When WTe2 (R3m) is calculated with GLLB-SC, the orientationally averaged effective hole mass (harmonic average) is 0.595 m0.
We ran r2SCAN+D3(BJ) on a neutral S(i) center in TaNb3S4Se4 (No. 156) (calculated in a cell of 36 atoms) and found that its near-Fermi-level density of states (DOS, window half-width ≈ 0.4 eV) is 0.574 states/eV per atom.
When TiWN (No. 156) is calculated with SevenNet-0 (machine-learned potential), the K0 is 284 GPa.
When Cd2Ni5Zn5 (P-3m1) is calculated with MACE-MPA-0 (machine-learned potential), the K0 is 99 GPa.
When β-Co(111) (4.0 Å thin film) is calculated with LDA, the near-Fermi-level density of states (DOS, window half-width ≈ 0.2 eV) is 0.817 states/eV per atom, the spin polarization near the Fermi level is -52.81 % and the largest single-site spin moment (m_max) is 1.625 Bohr magnetons.
When ordered Mg0.5Zn0.5O(10-10) (No. 166) (3.5 Å thin film) is calculated with PBEsol, the average nearest-neighbor distance ⟨dNN⟩ is 1.979 Å, the film thickness (nucleus to nucleus) is 2.311 Å and the shortest interatomic contact is 1.962 Å.
When GaAl3P3As(11-20) (No. 160) (7.8 Å thin film) is calculated with HSE06, the ionisation energy is 6.02 eV.
We ran optB88-vdW on a neutral Sb(Te) center (next to 3 Ga) in Ge2SbGaTe5 (No. 156) (pure-element reservoirs, 36-atom supercell) (remark: doubtful: it includes the strain energy of another functional's geometry) and found that its defect formation enthalpy ΔHf is 0.63 eV.
When ordered Ta0.5Nb0.5Sb(100) (No. 44) (7.3 Å thin film) is calculated with PBEsol, the total density of states (TDOS) at EF is 0.689 states/eV per atom.
We ran PBE on Mn2Al5(100) (No. 127) (8.8 Å thin film) and found that its magnetic moment per atom is 0.67 μ_B/atom.
When ordered GaAs0.5Sb0.5 (No. 25) is calculated with r²SCAN, the a is 4.179 Å, the lattice parameter b is 4.180 Å and the unit-cell edge length c is 17.66 Å.
When a F(O) center (next to 1 Zr) in Pb2ZrTiO6 (No. 99) (on 1 of 18 sublattice sites) is calculated with PBEsol, the a is 5.654 Å, the unit-cell edge length c is 4.297 Å, the mean dopant–nearest-neighbour distance is 2.124 Å and the relative variation of the volume per atom is 1.466 %.
When a freestanding sheet of PdTa2S3Se3 is calculated with AM05 (remark: doubtful: it includes the strain energy of another functional's geometry), the E_form is -0.76 eV/atom.
When Ti4Si3Ge (Fmmm) is calculated with PBEsol, the E_form is -0.59 eV/atom.
When O substituting for N in BN (F-43m) (1 in 27) is calculated with PBEsol (remark: doubtful), the net spin magnetization integrated over the cell is 0.408 Bohr magnetons and the largest single-site spin moment (m_max) is 0.014 Bohr magnetons.
When In2GaAsSb2 (No. 31) is calculated with PBEsol, the a is 4.405 Å, the lattice parameter b is 13.24 Å and the unit-cell edge length c is 6.240 Å.
We ran PBEsol on CsRbPdCl6 (No. 216) and found that its E_form is -1.27 eV/atom.
We ran r2SCAN+D3(BJ) on Mg3RuC4 (No. 71) and found that its atomic volume is 10.9 Å³/atom.
We ran rev-vdW-DF2 on Ge2NI (No. 31) and found that its electron band mass is 0.34 m0.
We ran PBEsol on a Cd(Sn) center (next to 14 Li) in Li7Sn2 (No. 65) (on 1 of 8 sublattice sites) and found that its a is 9.782 Å, its lattice parameter b is 13.73 Å, its unit-cell edge length c is 4.642 Å, its mean dopant–neighbour distance over the 14 closest atoms is 3.054 Å and its relative variation of the volume per atom is 0.424 %.
When the (001) surface of Zn2C (P42/mnm) (4.9 Å film) is calculated with PBEsol, the γ_surf is 1.74 J m⁻².
We ran HSE06@PBE on a N(O) center in corundum-type Ga2O3 (4.17% N doping) (remark: doubtful) and found that its theoretical maximum gap around the Fermi energy is 2.357 eV. Experimentally, undoped Ga2O3 (α, corundum, R-3c) has a band gap of 5.1 eV.
We ran PBE on a Bi(Ti) center (site 2 of 2) in TaTi2Si3C6 (No. 156) (on 1 of 6 sublattice sites) (remark: doubtful: the average over energy may be far from the value at the Fermi level itself, and can even change the other way) and found that its near-Fermi-level density of states (DOS, window half-width ≈ 0.4 eV) is 0.204 states/eV per atom.
We ran r²SCAN on wurtzite ZnS(11-20) (No. 186) (5.8 Å thin film) and found that its ionisation energy is 6.46 eV. As measured, ZnS (phase not stated) has an ionisation energy of 7.5 eV.
We ran PBE+D3(BJ) on Ga4TeSe2S (No. 156) and found that its a is 3.815 Å and its unit-cell edge length c is 15.97 Å.
We ran LDA on Y2ScInN4(100) (No. 119) (12.0 Å thin film) and found that its ionisation energy is 4.03 eV.
When Ru2Co3Si5(110) (No. 123) (4.1 Å thin film) is calculated with PBEsol, the average nearest-neighbor distance ⟨dNN⟩ is 2.358 Å, the film thickness (nucleus to nucleus) is 2.128 Å and the shortest interatomic contact is 2.328 Å.
We ran PBE on PbCaTiRuO6 (No. 82) and found that its E_form is -2.05 eV/atom.
We ran PBEsol on a Pb(Ag) center (site 5 of 5) in Ag5HgSn2 (No. 6) (10% Pb doping) and found that its near-Fermi-level density of states (DOS, window half-width ≈ 0.4 eV) is 0.335 states/eV per atom.
We ran PBEsol on ZrSi2-type HfSi2(001) (3.6 Å thin film) and found that its average nearest-neighbor distance ⟨dNN⟩ is 2.493 Å, its film thickness (nucleus to nucleus) is 2.114 Å and its shortest interatomic contact is 2.377 Å.
When cubic double perovskite Sr2NiWO6 is calculated with HSE06, the theoretical Eg is 3.96 eV. As measured, Sr2NiWO6 (I4/m) has a band gap of 3.17 eV (powder, diffuse reflectance).
We ran PBEsol on Ru(10-10) (4.7 Å thin film) and found that its vacuum work function is 5.02 eV. Experimentally, the (10-10) surface of Ru (P63/mmc) has a work function of 4.6 eV (single crystal, (10-10) face, recommended from several methods).